Calculations on NaMo3O4(PO4)3 (P-1) with r2SCAN+U yield a volume of 13.1 Å³ per atom. As measured, it has a volume of 13.00 Å³/atom (diffraction).
With r²SCAN, we obtain for AuNi3Sc4 (R-3m, rhombohedral) a width of hyperbolic range of 0.00 eV and a mean interband ε2 from 800 to 2500 nm of 9.7.
Calculations on Ag2TlAsSe4 (I222, orthorhombic) with r2SCAN+rVV10 yield a reflectance (450 nm) of 34 %, a reflectance (550 nm) of 33 %, a reflectance (633 nm) of 32 % and a reflectance (650 nm) of 31 %.
With r2SCAN+U, we obtain for PdNiCaO4 (Imma, orthorhombic) a field gradient Vzz (Ca) of -2.21 ×10²¹ V/m², a field gradient's asymmetry (Ca) of 0.10, a quadrupole coupling size (Ca) of 2.18 MHz, a highest NQR line (Ca) of 0.466 MHz, a field gradient Vzz (Ni) of 6.73 ×10²¹ V/m² and a field gradient's asymmetry (Ni) of 0.09.
Calculations on PtCu2Br5 (P1, triclinic) with r2SCAN+rVV10 shifted to the HSE06 gap yield a refractive index at 589 nm (at 4° from a) of 0.90, a refractive index at 589 nm (at 48° from b) of 2.71 and a refractive index at 589 nm (at 47° from c) of 2.81.
Calculations on Ni7Zr2 (C2/m, monoclinic) with r²SCAN yield an absorption of a small sphere in water (400 to 700 nm) of 13 μm²/μm³ and an absorption of a small sphere in water (700 to 1350 nm) of 3.7 μm²/μm³.
Calculations on SnGa5Ti4 (P4/m, tetragonal) with r²SCAN yield an interband ε2 (0.5 eV) of 83, an interband ε2 (0.75 eV) of 38, an interband ε2 (1 eV) of 27, an interband ε2 (1.25 eV) of 29, an interband ε2 (1.5 eV) of 25 and an interband ε2 (2 eV) of 18.
Calculations on InCu4 (I4/m, tetragonal) with r²SCAN yield an elastic constant (C16) of -22.3 GPa.
Calculations on Co5La (Imma, orthorhombic) with r²SCAN yield a magnetic moment of 1.28 μB per atom. As measured, Co5La (CaCu5 type, P6/mmm) has a saturation moment per atom of 1.18 μB.
With r²SCAN, we obtain for La2Ni3AgAs4 (P-4m2) a bulk modulus of 112 GPa.
Calculations on RbHC4O4Cl6 (C2/c, monoclinic) with r2SCAN+rVV10 yield a quadrupole coupling size (H) of 0.023 MHz and a highest NQR line (H) of 0.022 MHz.
Calculations on ordered Mg2PtGa0.5Al0.5 (P-6m2, hexagonal) with r²SCAN yield a plasma frequency of 5.17 eV, a rms Fermi velocity of 8.09 ×10⁵ m/s, a resistivity times mean free path of 16.5 ×10⁻¹⁶ Ω m², a lowest plasma frequency of 2.82 eV, a highest plasma frequency of 6.01 eV and a resistivity times mean free path along best axis of 13.0 ×10⁻¹⁶ Ω m².
With r²SCAN, we obtain for Al14Ti (P42/mnm, tetragonal) a formation energy of -0.01 eV per atom.
With r²SCAN, we obtain for K2VTe3O12 (R-3m) an electrons per atom (filled shells, Te 5p) of 1.2, a band centre from the valence band top (filled shells, Te 5p) of -7.34 eV, an electrons per atom (filled shells, O 2p) of 4.9 and a band centre from the valence band top (filled shells, O 2p) of -4.05 eV.
Calculations on RbHg2InI4 (P1) with r2SCAN+rVV10 yield an electrons per atom (filled shells, In 5p) of 1.7, an electrons per atom (filled shells, I 5p) of 5.3 and a band centre from the valence band top (filled shells, I 5p) of -1.81 eV.
Calculations on NaYCO3F2 (Pnma, orthorhombic) with r2SCAN shifted to the HSE06 gap yield a refractive index at 589 nm (along a) of 1.64, a refractive index at 589 nm (along b) of 1.48 and a refractive index at 589 nm (along c) of 1.59. Experiment gives NaYCO3F2 (Pnma) a refractive index of 1.543 (at 589 nm, middle principal value).